First-principles data

Within PBEsol, ordered In0.4Al0.6N in C2/m is found to have a computed smallest direct gap of 2.161 eV.

Within RS-DDH, Mg2InSbO6 in R3 is found to have a computed smallest direct gap of 4.840 eV.

Within WC, Mg3Nb6O11 in P-3m1 (+1.5% biaxial strain in the (10-10) plane) (remark: doubtful: the gap is so narrow that the bands may be crossed or inverted) is found to have a computed smallest direct gap of 0.645 eV.

Ba2LaTaO6 in R-3 (-1.5% biaxial strain in the (11-20) plane) was studied in mBJ (remark: doubtful: the cells may differ in a second way, such as a distortion that only some of them made, so their differences needn't come from the stated change), where its computed smallest direct gap equals 5.040 eV.

Within GW (G0W0@r2SCAN), C8H4N2 in P21/c (at 4.5 GPa) is found to have a computed smallest direct gap of 4.840 eV.

Within HSE06+D3, C4H9PO4Se in Pc (at 2 GPa) is found to have a computed smallest direct gap of 4.777 eV.

XeC2O4F2 in C2/m (at 3 GPa) was studied in LDA, where its computed smallest direct gap equals 2.853 eV.

Within vdW-DF3-opt1, Sn2H2Cl4 in P2_1/c is found to have a computed smallest direct gap of 3.143 eV.

Within GLLB-SC, Sn3Ge2SiN8 in R3m (-0.5% uniaxial strain along [1-100]) is found to have a computed smallest direct gap of 1.933 eV.

Within HSE06+D3(BJ), C10H18Br2N4S2Sn in P-1 (at 1 GPa) is found to have a computed smallest direct gap of 4.575 eV.

Within HSE06, K3Tl2AuO2Te in P-4m2 is found to have a computed smallest direct gap of 1.454 eV.

Measurements on unstrained HfS0.5Se1.5 (alloy, P-3m1) find a band gap of 1.35 eV (300 K, optical absorption edge). ordered HfS0.5Se1.5 in P3m1 (-3% biaxial strain in the (0001) plane) was studied in HSE06, where its computed smallest direct gap equals 1.865 eV.

NaLiSc2S4 in P3m1 (at 8 GPa) was studied in GW (G0W0@r2SCAN), where its computed smallest direct gap equals 3.921 eV.

Within LAK, NaAgCdSeS in P3m1 (+3% uniaxial strain along [1-100]) is found to have a computed smallest direct gap of 0.362 eV.

Within HSE06, MgB2GeN4 in I-42m is found to have a computed smallest direct gap of 4.510 eV, a shear modulus (Hill average) of 159.0 GPa, a Young's modulus (Hill average) of 396.5 GPa, an elastic constant C11 of 384.0 GPa, an elastic constant C12 of 191.1 GPa and an elastic constant C13 of 178.6 GPa.

Within HSE06+D3, C3Cl3N3 in C2/c (at 8 GPa) is found to have a computed smallest direct gap of 4.832 eV.